Computed values

crystal, space group, system, functional, result, expt.
antiperovskite Sc3InB, No. 221, -, r2SCAN, intrinsic resistivity at 300 K 85 μΩ·cm, -
dolomite CaMgC2O6, No. 148, -3% (0001) biaxial strain, PBEsol, strain energy 13.42 meV per atom; mean in-plane stress (negative in compression) -6.580 GPa, -
Na4H3Cl, No. 221, -, LDA, formation energy per atom -0.7 eV/atom, -
cubic indium zinc sulfide, -, -, PBEsol, hole effective mass (harmonic mean over directions) 0.919 mₑ, -
TiSiC2, R3m, -, PBE0, computed band gap E_g 2.8 eV, -
zinc-blende beryllium sulphide, -, -, GW (G₀W₀@PBEsol), computed band gap E_g 4.4 eV, band gap = 5.5 eV
LiRhIn2, No. 225, -, PBEsol, incompressibility 105 GPa, -
M'-yttrium tantalate, -, -, PBEsol, Debye temperature (elastic) 451.8 K, -
tetragonal CsO2, I4/mmm, -, r2SCAN, volume per atom 23 Å³ per atom, volume = 24.55 Å³/atom (diffraction)
MgZnO2, No. 115, -, rigid-ion Morse (force field), volume per atom 12 Å³ per atom, -
TlScSe2, I4/mcm, -, vdW-DF2, conduction-band effective mass 0.41 mₑ, -
CaF2-type platinum dialuminide, -, +4.5% biaxial (110) strain at constant perpendicular cell length, PBEsol, electronic DOS in a window of about ±0.2 eV centered on the Fermi energy 0.415 states/eV per atom; mean carrier speed at the Fermi energy 9.544 10⁵ m/s; isotropically averaged Drude plasma energy 7.681 eV; (ρλ)_avg over directions 8.604 10⁻¹⁶ Ω m²; mean in-plane stress (negative in compression) 11.02 GPa, -
InGaN2, No. 156, +1.2% (0001) biaxial strain, GFN1-xTB (tight binding), strain energy 2.059 meV per atom; mean in-plane stress (negative in compression) 1.881 GPa, -
Na, Im-3m, -, EAM (force field), volume per atom 39 Å³ per atom, "volume = 39.49 Å³/atom (293 K, diffraction)"
α-Ta2C, P-3m1, +1% uniaxial strain along [0001], PBEsol, electronic DOS in a window of about ±0.2 eV centered on the Fermi energy 0.231 states/eV per atom; (ρλ)_avg over directions 25.44 10⁻¹⁶ Ω m²; (ρλ)_ab 26.91 10⁻¹⁶ Ω m²; (ρλ)_c 22.92 10⁻¹⁶ Ω m²; strain energy 1.994 meV per atom; uniaxial tensile stress (negative in compression) 4.419 GPa, -
alpha-tin, -, -1% (001) biaxial strain, LDA, volume per atom 34 Å³ per atom, unstrained Sn (Fd-3m): volume = 34.19 Å³/atom (diffraction)
NaCl-type calcium selenide, -, pressurized to 6 GPa, PBEsol, "directionally averaged lattice thermal conductivity κ_L at room temperature 26.66 W/mK; mean phonon thermal conductivity κ_ph at room temperature, excluding phonon-isotope scattering 29.35 W/mK", -
zircon-type LuPO4, I41/amd, -, LDA, volume per atom 11 Å³ per atom, volume = 11.40 Å³/atom (diffraction)
AlBNAs, R3m, -, PBEsol, incompressibility 153 GPa, -
NbRuRhAl, No. 99, -, r2SCAN, "electronic DOS in a window of about ±0.2 eV centered on the Fermi energy 0.600 states/eV per atom; mean carrier speed at the Fermi energy 4.317 10⁵ m/s; isotropically averaged Drude plasma energy 4.883 eV; ħω_p,ab 5.068 eV; ω_p ∥ c 4.488 eV; (ρλ)_avg over directions 10.84 10⁻¹⁶ Ω m²", -
NiRuCu2, I4/mmm, on the lattice of NiAgCu2, PBEsol, ω_p ∥ c 3.099 eV; (ρλ)_avg over directions 11.94 10⁻¹⁶ Ω m²; (ρλ)_ab 10.74 10⁻¹⁶ Ω m²; (ρλ)_c 15.36 10⁻¹⁶ Ω m², -
CsRb3F4, No. 221, -, PET-OMAD-S (machine-learned potential), polycrystalline shear wave velocity 1.805 km s⁻¹; Debye temperature (elastic) 209.7 K, -
rutile magnesium fluoride, -, -, PET-OMat-S (machine-learned potential), "directionally averaged lattice thermal conductivity κ_L at room temperature 17.82 W/mK; κ_L perpendicular to c at room temperature 14.77 W/mK; c-axis lattice thermal conductivity at room temperature 23.91 W/mK; mean phonon thermal conductivity κ_ph at room temperature, excluding phonon-isotope scattering 18.07 W/mK", "thermal conductivity = 15 W/(m K) (293 K), thermal conductivity = 21 W/(m K) (single crystal, in the basal plane), thermal conductivity = 0.21 W/(cm K) (single crystal, along c, at 273 or 293 K)"
rutile-type zinc difluoride, -, -, rSCAN, volume per atom 12 Å³ per atom, volume = 11.55 Å³/atom (diffraction)